Calculated properties

rhombohedral Al4 Co1 Ni1 (R-3m, no. 166) | EAM (force field) (remark: without LO-TO splitting) | maximum zone-center phonon frequency (no LO-TO splitting): 267 cm^-1
TaSbSe5 (Cmcm) | SevenNet-l3i5 (machine-learned potential) (remark: without LO-TO splitting) | maximum zone-center phonon frequency (no LO-TO splitting): 273 cm^-1
Al2PBi (R-3m), on the lattice of Al2PSb | DFT (PBEsol) (remark: without LO-TO splitting) | maximum zone-center phonon frequency (no LO-TO splitting): 304 cm^-1
grattarolaite (Fe3PO7) | PET-OMat-S (machine-learned potential) (remark: not the ground state; without LO-TO splitting) | maximum zone-center phonon frequency (no LO-TO splitting): 1028 cm^-1
α-quartz GeO2 (P3221, no. 154) | DFT (PBEsol) (remark: without LO-TO splitting) | maximum zone-center phonon frequency (no LO-TO splitting): 902 cm^-1; vs experiment: highest zone-centre phonon 960 cm⁻¹ (Raman)
lonsdaleite-type Sn | PET-OMat-S (machine-learned potential) (remark: without LO-TO splitting) | maximum zone-center phonon frequency (no LO-TO splitting): 180 cm^-1; vs experiment: Sn (beta-Sn, body-centred tetragonal, I41/amd): highest zone-centre phonon 125.1 cm⁻¹ (300 K, Raman scattering)
hexagonal As1 P1 Ru2 Ti2 (P-6, no. 174) | MACE-MPA-0 (machine-learned potential) (remark: without LO-TO splitting) | maximum zone-center phonon frequency (no LO-TO splitting): 361 cm^-1
hexagonal Ge3 Mg2 O8 (P63mc, no. 186) | rigid-ion Morse (force field) (remark: without LO-TO splitting) | maximum zone-center phonon frequency (no LO-TO splitting): 915 cm^-1
trigonal Al2 Ga1 N3 (P3m1, no. 156), -1% biaxial strain in the (11-20) plane | DFT (PBEsol) (remark: without LO-TO splitting) | maximum zone-center phonon frequency (no LO-TO splitting): 789 cm^-1
rutile IrO2 | SevenNet-0 (machine-learned potential) (remark: without LO-TO splitting) | maximum zone-center phonon frequency (no LO-TO splitting): 676 cm^-1; vs experiment: highest zone-centre phonon 752 cm⁻¹ (rutile, A1g, highest of Raman-active modes only, Raman scattering)
MnCoPtNi (Pmmm) | SevenNet-0 (machine-learned potential) (remark: without LO-TO splitting) | maximum zone-center phonon frequency (no LO-TO splitting): 208 cm^-1
rhombohedral Ba2 O6 Sr1 Te1 (R-3, no. 148) | DFT (PBEsol) (remark: without LO-TO splitting) | maximum zone-center phonon frequency (no LO-TO splitting): 710 cm^-1
elpasolite Cs2NaBiF6 | PET-MAD-S 1.6 (machine-learned potential) (remark: without LO-TO splitting) | maximum zone-center phonon frequency (no LO-TO splitting): 441 cm^-1
WSeTe, sheet | Stillinger-Weber (force field) (remark: without LO-TO splitting) | maximum zone-center phonon frequency (no LO-TO splitting): 343 cm^-1
rock-salt InN (Fm-3m), +2.4% biaxial strain in the (001) plane | MACE-MPA-0 (machine-learned potential) (remark: without LO-TO splitting) | maximum zone-center phonon frequency (no LO-TO splitting): 293 cm^-1; vs experiment: InN (F-43m): highest zone-centre phonon 457 cm⁻¹ (film, Raman scattering)
Ga5AlN6 (P31m), +1.5% biaxial strain in the (0001) plane | DFT (PBE) (remark: without LO-TO splitting) | maximum zone-center phonon frequency (no LO-TO splitting): 659 cm^-1
trigonal I1 Mg1 P1 Zn1 (P3m1, no. 156), +1.6% biaxial strain in the (0001) plane, other dimensions held | AM05 (remark: without LO-TO splitting) | maximum zone-center phonon frequency (no LO-TO splitting): 377 cm^-1
rhombohedral C7 Ge1 Si6 (R3m, no. 160) | PET-OMat-S (machine-learned potential) (remark: without LO-TO splitting) | maximum zone-center phonon frequency (no LO-TO splitting): 907 cm^-1
high-temperature tetragonal NbPO5, -3% biaxial strain in the (001) plane, other dimensions held | PET-OMat-S (machine-learned potential) (remark: without LO-TO splitting) | maximum zone-center phonon frequency (no LO-TO splitting): 1205 cm^-1
orthorhombic Ge1 Se2 Sn1 (Pmc21, no. 26), -4.5% uniaxial strain along [100], other dimensions held | rVV10 (remark: without LO-TO splitting) | maximum zone-center phonon frequency (no LO-TO splitting): 206 cm^-1
BiCrO3 (R32), -2% uniaxial strain along [0001] | DFT (PBEsol) (remark: without LO-TO splitting) | maximum zone-center phonon frequency (no LO-TO splitting): 607 cm^-1
KNaAl2Te4 (I422) | rev-vdW-DF2 (remark: without LO-TO splitting) | maximum zone-center phonon frequency (no LO-TO splitting): 331 cm^-1
In2AlPSb2 (Imm2) | PET-OMAD-S (machine-learned potential) (remark: without LO-TO splitting) | maximum zone-center phonon frequency (no LO-TO splitting): 342 cm^-1
trigonal Ge1 Si3 (P3m1, no. 156) | GFN1-xTB (tight binding) (remark: without LO-TO splitting) | maximum zone-center phonon frequency (no LO-TO splitting): 444 cm^-1; vs experiment: Si0.75Ge0.25 (diamond-type random alloy, Fd-3m): highest zone-centre phonon 502 cm⁻¹ (film, 300 K, Raman scattering)